Computed values

## triclinic C$_{24}$H$_{56}$BiI$_9$N$_4$ (No. 2)
PBEsol results
remark: doubtful: the cell isn't fully relaxed
volume: 12.5 Å^3/atom
experiment: volume = 12.49 Å³/atom (290 K, diffraction)

## monoclinic Na$_2$O$_4$ScTi (No. 10)
PBEsol+SOC results
net magnetic moment μ: 0.12 μB/atom

## orthorhombic Ga$_3$TiW$_2$ (No. 65)
r2SCAN+D3(BJ) results
density of states within about 0.2 eV of the Fermi energy: 0.524 states/eV per atom

## tetragonal Pb$_4$Se$_3$SnTe$_2$ (No. 107)
TASK results
reciprocal of the direction-averaged inverse hole effective mass: 0.178 m₀